Calculated properties

[r2SCAN] BeMn₁₅Ca₈P₁₆ (space group No. 1): volume per atom = 19 A^3/atom
[r2SCAN+rVV10] RuCo₂Sc₈ (space group No. 12): volume per atom = 19 A^3/atom
[r2SCAN+rVV10] CsAc3Sb2Te2 (space group R-3m): volume per atom = 42 A^3/atom
[r2SCAN] ScAlO3 perovskite (space group Pnma): volume per atom = 9 A^3/atom; vs experimental value: volume 9.30 Å³/atom (283 K, diffraction)